NaMnSb (P4/nmm): calculated and measured properties

Lattice constant c
- experiment: 7.557 Å (Cu2Sb type)
- experiment: 7.515 Å (powder, 24 K, neutron diffraction)
- experiment: 7.555 Å (neutron powder diffraction)
- calculated, PBEsol: 7.402 Å
- calculated, HSE06: 7.208 Å

Lattice constant a
- experiment: 4.478 Å (neutron powder diffraction)
- calculated, PBEsol: 4.315 Å
- calculated, HSE06: 4.756 Å

Density
- experiment: 4.39 g/cm³ (Cu2Sb type, measured density)
- calculated, HSE06: 4.068 g/cm³
- calculated, PBE: 4.59 g/cm³
- calculated, r2SCAN+rVV10: 4.56 g/cm³
- calculated, r2SCAN: 4.47 g/cm³
- calculated, PBEsol: 4.809 g/cm³